## GeO$_{2}$ (germanium dioxide) [Ima2, orthorhombic], +2% uniaxial deformation along [100]
DFT-PBEsol results
remark: without LO-TO splitting
highest Γ-point phonon frequency: 949 cm-1
measured: unstrained GeO2 (rutile-type, P42/mnm): highest zone-centre phonon 873 cm⁻¹ (300 K, micro-Raman spectroscopy)

## Cl$_{6}$KPb$_{2}$Tl [R3, rhombohedral]
DFT-r2SCAN results
remark: without LO-TO splitting
highest Γ-point phonon frequency: 236 cm-1

## Ga$_{2}$TaZn [P4/mmm, tetragonal]
PET-OMAD-S (machine-learned potential) results
remark: without LO-TO splitting
highest Γ-point phonon frequency: 213 cm-1

## MgSe [P42/mnm], +1.6% biaxial strain in the (100) plane, other dimensions held
DFT-r2SCAN results
remark: without LO-TO splitting
highest Γ-point phonon frequency: 304 cm-1